First-principles data

Task: estimate the DFT (PBE) result for YInO3 (space group P63cm, no. 185).
Answer: formation energy from the elements -2.56 eV/atom

Q: What does DFT (PBEsol) give for rock-salt SrO?
A: The highest zone-center phonon frequency with LO-TO splitting is 459 1/cm and the ν_LO(Γ) is 459 1/cm.
In the lab, it shows a zone-centre LO phonon of 487 cm⁻¹ (approximate, from high-frequency cut-off, second-order Raman).

Task: estimate the HSE06 hybrid DFT result for L12 Pd3Sn.
Answer: formation energy from the elements -0.63 eV/atom

Task: estimate the r2SCAN+rVV10 result for delafossite CuAlO2 (space group R-3m).
Answer: a 2.836 angstrom and lattice parameter c 16.921 angstrom
Measurements on it find a = 2.854, c = 16.926 Å (delafossite, single crystal, hexagonal setting, single-crystal X-ray diffraction).

Q: What does DFT (PBE) give for ReSi (space group P213)?
A: The a is 4.798 angstrom.
As measured, it has a = 4.775 Å (FeSi type).

Q: What does HSE06+D3 give for TbInO3 (space group P63cm)?
A: The formation energy from the elements is -2.74 eV/atom.

Q: What does r2SCAN0 give for sulvanite Cu3VS4 (remark: the highest of several)?
A: The ν_LO(Γ) is 486 1/cm.

Task: estimate the QSGW with the vertex result for vacancy-ordered layered perovskite Cs3Bi2Br9 (at the r2SCAN+rVV10 geometry).
Answer: calculated VBM–CBM gap 4.36 eV
In the lab, it shows an optical gap of 2.66 eV (powder, diffuse reflectance).

Q: What does AM05 give for cubic CsPbCl3?
A: The cell volume per atom is 36.6 Å³ per atom.
Experiment gives it a volume of 35.22 Å³/atom (diffraction).

Q: What does PBE+U give for FeOCl (space group Pmmn, no. 59) (remark: in its own antiferromagnetic order)?
A: The magnetization M is 0.00 μ_B/atom.

Task: estimate the revPBE+D3 result for Ca4PrO(BO3)3 (space group Cm, no. 8).
Answer: cell volume per atom 12.9 Å³ per atom
In the lab, it shows a volume of 13.05 Å³/atom (296 K, diffraction).

Q: What does RPBE give for grossite CaAl4O7?
A: The a is 13.095 angstrom, the b-axis length is 9.038 angstrom, the lattice parameter c is 5.543 angstrom and the unit-cell angle β is 106.00 °.
As measured, CaAl4O7 (C2/c) has a = 12.894, b = 8.89, c = 5.449 Å (powder, X-ray diffraction, on the paper's own axes).

Q: What does revPBE+D3 give for BiO(IO3) (space group Pca21)?
A: The a is 5.656 angstrom, the b-axis length is 11.079 angstrom and the lattice parameter c is 5.731 angstrom.
Experiment gives it a = 5.658, b = 11.039, c = 5.748 Å (296 K, diffraction, on the paper's own axes).

Task: estimate the MS2 result for ErCl3 (space group C2/m, no. 12).
Answer: cell volume per atom 32.0 Å³ per atom

Q: What does optB86b-vdW give for Cr3Ir (space group Pm-3n, no. 223)?
A: The a is 4.633 angstrom.
In the lab, Cr3Ir (Pm-3n) shows a = 4.681 Å (298 K, powder X-ray diffractometry).

Task: estimate the rVV10 result for C15 TaCo2 (space group Fd-3m, no. 227).
Answer: cell volume per atom 12.9 Å³ per atom
Measurements on it find a volume of 12.59 Å³/atom (diffraction).

Q: What does RPBE give for rock-salt GdAs?
A: The magnetization M is 3.50 μ_B/atom.

Q: What does r2SCAN0 give for Pb2V2O5(SeO3)2 (space group P-1, no. 2)?
A: The calculated VBM–CBM gap is 4.72 eV.
In the lab, Pb2V2O5(SeO3)2 (triclinic) shows a band gap of 2.39 eV.

Task: estimate the DD-RSH-CAM with spin-orbit coupling result for chalcopyrite AgInS2 (space group I-42d, no. 122) (geometry optimized with r2SCAN).
Answer: calculated VBM–CBM gap 1.94 eV
Experimentally, it has a band gap of 1.88 eV (chalcopyrite, 300 K, direct).

Task: estimate the optB86b-vdW result for Ga2Sn2S5 (space group Pna21, no. 33).
Answer: a 12.421 angstrom, b-axis length 6.235 angstrom and lattice parameter c 10.911 angstrom
In experiments on it, a = 12.41, b = 6.22, c = 10.88 Å (diffraction, on the paper's own axes).

Task: estimate the revTPSS result for zinc-blende HgSe (space group F-43m, no. 216).
Answer: cell volume per atom 29.7 Å³ per atom
In the lab, it shows a volume of 28.07 Å³/atom (diffraction).

Q: What does DFT-LDA give for TmAu2 (space group I4/mmm, no. 139)?
A: The formation energy from the elements is -0.95 eV/atom.

Q: What does BEEF-vdW give for tetragonal TlSe (space group I4/mcm, no. 140)?
A: The a is 8.336 angstrom and the lattice parameter c is 7.242 angstrom.
Measurements on it find a = 8.04, c = 7.01 Å (TlSe type).

Q: What does DFT (PBE) give for antifluorite Na2O?
A: The cell volume per atom is 14.6 Å³ per atom.
In the lab, it shows a volume of 14.25 Å³/atom (diffraction).

Task: estimate the SCAN result for monoclinic CuF2 (space group P21/c, no. 14).
Answer: a 3.326 angstrom, b-axis length 4.503 angstrom, lattice parameter c 5.294 angstrom and unit-cell angle β 120.70 °
Experimentally, it has a = 3.302, b = 4.56, c = 5.352 Å (295 K, powder X-ray diffraction, on the paper's own axes).

Task: estimate the DFT-LDA result for rock-salt CrN (remark: the same as without the splitting, since it is a metal in LDA).
Answer: highest zone-center phonon frequency with LO-TO splitting 322 1/cm

Task: estimate the PBE+U result for Cr2O3 (space group R-3c).
Answer: cell volume per atom 10.0 Å³ per atom
Measurements on it find a volume of 9.64 Å³/atom (diffraction).

Task: estimate the r2SCAN0 result for rock-salt YbS (remark: of the electrons alone, at long wavelengths).
Answer: refractive index 2.41 and double refraction 0.000

Q: What does optB86b-vdW give for FeSO4 (space group Pnma, no. 62) (remark: in its own antiferromagnetic order)?
A: The magnetization M is 0.00 μ_B/atom.

Q: What does r2SCAN meta-GGA give for Ba2YTaO6 (space group Fm-3m, no. 225) (remark: of the electrons alone, at long wavelengths)?
A: The refractive index is 2.06 and the double refraction is 0.000.

Task: estimate the r2SCAN meta-GGA result for body-centered orthorhombic BeH2.
Answer: a 4.107 angstrom, b-axis length 8.961 angstrom and lattice parameter c 7.641 angstrom
As measured, it has a = 4.16, b = 9.082, c = 7.707 Å (diffraction, on the paper's own axes).

Task: estimate the AM05 result for cubic CoSe2 (space group Pa-3).
Answer: cell volume per atom 15.7 Å³ per atom
In experiments on it, the volume is 16.76 Å³/atom (diffraction).